SrSnGe (space group P-6m2); r2SCAN+rVV10; calculated VBM–CBM gap: 0.00 eV
SnIn<sub>2</sub> (space group Fm-3m), using the AuIn<sub>2</sub> cell parameters; DFT-r2SCAN; direction-averaged ω<sub>p</sub>: 6.322 eV; direction-averaged ρλ: 16.76 10⁻¹⁶ Ω m²
D022 TaAl<sub>3</sub> (space group I4/mmm); DFT-PBEsol; electronic density of states near the Fermi level (within about 0.2 eV): 0.158 states/eV per atom; average Fermi velocity: 3.496 10⁵ m/s; polycrystalline shear modulus in the Voigt-Reuss-Hill approximation: 109.5 GPa; VRH Young's modulus: 260.4 GPa; elastic modulus C<sub>11</sub>: 260.1 GPa; elastic modulus C<sub>12</sub>: 102.6 GPa
rock salt LiCl; GW (G0W0@LDA); calculated minimum direct energy gap: 9.062 eV; vs measured: band gap = 9.5 eV (approximate, exciton absorption not clearly separated, optical absorption)
NaSnP (space group P6<sub>3</sub>mc); GW (G0W0@PBE); calculated VBM–CBM gap: 1.09 eV; vs measured: optical gap = 0.95 eV (from a Tauc plot for an indirect gap, at an unstated temperature, by diffuse reflectance)
Ti2NbCN2 (space group I4mm); DFT-PBEsol; bulk modulus B: 298 GPa
Mg<sub>2</sub>SnSSe<sub>2</sub> (space group I4mm); DFT-PBEsol (remark: without LO-TO splitting); highest-frequency Γ mode without LO–TO splitting: 262 1/cm
AgCuAl (space group F-43m); PET-OMAD-S (machine-learned potential) (remark: without LO-TO splitting); highest-frequency Γ mode without LO–TO splitting: 243 1/cm
AlBAs<sub>2</sub> (space group P-4m2); DFT-PBEsol; polycrystalline shear modulus in the Voigt-Reuss-Hill approximation: 61.54 GPa; VRH Young's modulus: 152.1 GPa; elastic modulus C<sub>11</sub>: 185.6 GPa; elastic modulus C<sub>12</sub>: 27.69 GPa; elastic modulus C<sub>13</sub>: 62.77 GPa
antiperovskite Sr<sub>3</sub>NSb, (111) in-plane biaxial strain of +2.4%, no out-of-plane cell relaxation; DFT-PBEsol; nearest-neighbor distance averaged over all atoms: 2.816 Å; shortest N–neighbor distance in the first coordination shell: 2.606 Å; first-shell N bond distance (max.): 2.606 Å
GaBP<sub>2</sub> (space group P3m1), 3 GPa; DFT-PBEsol; calculated VBM–CBM gap: 0.16 eV
half-Heusler TiPtGe (space group F-43m), at 6 GPa; r2SCAN+SOC; calculated VBM–CBM gap: 0.98 eV
ScInN<sub>2</sub> (space group R-3m), (10-10)-plane biaxial strain: -1.2%; MACE-MPA-0 (machine-learned potential); atomic volume: 12.0 Å3/atom
HgAlGaS<sub>4</sub> (space group I-4); DFT-PBEsol; elastic modulus C<sub>33</sub>: 58.95 GPa; elastic modulus C<sub>44</sub>: 33.26 GPa; highest Γ-point phonon frequency of the simulation cell: 439.9 1/cm; formation energy referenced to the I-4 phases of HgGa<sub>2</sub>S<sub>4</sub> and HgAl<sub>2</sub>S<sub>4</sub>: 0.445 meV/atom; polycrystalline Poisson's ratio ν (Hill average): 0.266; aggregate compressional wave velocity V<sub>P</sub>: 3.977 km/s
K<sub>8</sub>Te<sub>3</sub>Se (space group Pm-3m); PBEsol+D3(BJ); CBM effective mass: 0.29 mₑ
hcp Cd; MACE-MPA-0 (machine-learned potential); elastic modulus C<sub>44</sub>: 2.42 GPa; polycrystalline Poisson's ratio ν (Hill average): 0.405; vs measured: C44 = 20.4 GPa (single crystal, 298 K), Poisson's ratio = 0.3 (hexagonal, polycrystal)
NaNO2 (space group Imm2), +1% biaxial strain in the (010) plane; HSE06@PBE; calculated minimum direct energy gap: 4.546 eV; vs measured: unstrained NaNO2 (Imm2): optical gap = 3.22 eV (77 K, optical absorption onset)
griceite (LiF), (111)-plane biaxial strain: -1%; PET-MAD-S 1.6 (machine-learned potential); energy difference ΔE with respect to the unstrained lattice: 0.871 meV/atom; average of the two in-plane principal stresses (tension taken as positive): -1.775 GPa
BaSn (space group Cmcm); PET-OMAD-S (machine-learned potential); polycrystalline shear modulus in the Voigt-Reuss-Hill approximation: 11.86 GPa; VRH Young's modulus: 30.94 GPa; polycrystalline Poisson's ratio ν (Hill average): 0.305; aggregate compressional wave velocity V<sub>P</sub>: 2.754 km/s; polycrystalline transverse sound velocity: 1.459 km/s; Debye temperature from elastic constants: 144.2 K
NaAg<sub>2</sub>Sb (space group Fm-3m); DFT-PBEsol; volumetric mass density: 7.492 g/cm^3; nearest-neighbor distance averaged over all atoms: 2.961 Å; cell length a: 6.837 Å; average of the 8 shortest interatomic distances from the Ag site: 2.961 Å
RbLuS2 (space group R-3m); optB88-vdW; calculated minimum direct energy gap: 2.967 eV
antifluorite Rb<sub>2</sub>Se (space group Fm-3m); DFT-PBE; atomic volume: 44.4 Å3/atom; vs measured: volume = 42.97 Å³/atom (diffraction)
CuAl<sub>4</sub> (space group I4/mmm); WC; electronic density of states near the Fermi level (within about 0.2 eV): 0.346 states/eV per atom
rock salt TaC (space group Fm-3m), (001) in-plane biaxial strain of +1%, no out-of-plane cell relaxation; DFT-r2SCAN; electronic density of states near the Fermi level (within about 0.2 eV): 0.311 states/eV per atom; average Fermi velocity: 9.790 10⁵ m/s; direction-averaged ω<sub>p</sub>: 8.317 eV; ab-plane unscreened plasma frequency: 8.309 eV; bare c-axis plasma frequency ω<sub>p</sub>,c: 8.332 eV; direction-averaged ρλ: 7.095 10⁻¹⁶ Ω m²; vs measured: unstrained TaC (Fm-3m): plasma energy = 7.9 eV (fit to optical phase data)